K2Sn2Se5(13-2) surface in C2/c, no. 15
functional: r2SCAN+rVV10
surface energy: 0.30 J/m2

TaMn2B4 in Immm, no. 71
functional: r2SCAN
largest atomic moment: 2.35 μB
magnetisation: 0.88 T
size of the spin polarisation at Fermi level: 20 %
lead of parallel spins over the best other order: 61 meV per magnetic atom

CuSbTe in Pnma, no. 62
functional: r2SCAN
energy of the cheapest swap of two unlike atoms: 0.96 eV

Sm2Bi2Ti3O12 in I4/mmm, no. 139
functional: HSE06
remark: 4f levels left out
theoretical band gap: 3.64 eV

chalcopyrite CuAlS2
functional: HSE06
theoretical least direct gap: 3.16 eV
measured: band gap 3.5 eV (optical absorption and thermoreflectance)

Ba2Sr2Au3 in I213, neutral Sr vacancy, Sr-rich
functional: r2SCAN
defect formation energy: 1.62 eV

SbSiTe3 in R-3, no. 148
functional: optB86b-vdW
net moment: 0.00 μB/atom

Nb2Te3 in C2/m, no. 12, Zn in an interstitial position
functional: r2SCAN+rVV10
binding energy of one added Zn atom: -0.93 eV
voltage for one added Zn atom: -0.47 V
volume that one added Zn atom takes up: 43.8 Å³
change of the cell's net moment with one Zn atom added: 0.00 μB

Ca3V2O8 in R-3m, no. 166
functional: r2SCAN
bulk modulus: 95 GPa
measured: Ca3V2O8 (trigonal whitlockite-related, R3c): bulk modulus 69 GPa (296 K, high-pressure synchrotron powder XRD)

Fe5Ga3Ge2 in Cmcm, no. 63
functional: r2SCAN
volume: 13.8 Å³/atom

hexagonal ZrRuAs
functional: r2SCAN
energy of formation: -0.94 eV/atom

rock-salt ZrN, spin-paired calculation
functional: r2SCAN+rVV10
volume: 12.0 Å³/atom
measured: ZrN (Fm-3m): volume 11.99 Å³/atom (diffraction)

NaMo3Te3(11-20) surface in P6_3/m, no. 176
functional: r2SCAN+rVV10
surface energy: 0.33 J/m2

Zr2TlC MAX phase
functional: r2SCAN
bulk modulus: 125 GPa

Ag2HgSnSe3S(010) surface in Cm, no. 8
functional: r2SCAN+rVV10
surface energy: 0.45 J/m2

NaGdO2 in I41/amd
functional: r2SCAN
volume: 14.1 Å³/atom
measured: volume 14.28 Å³/atom (diffraction)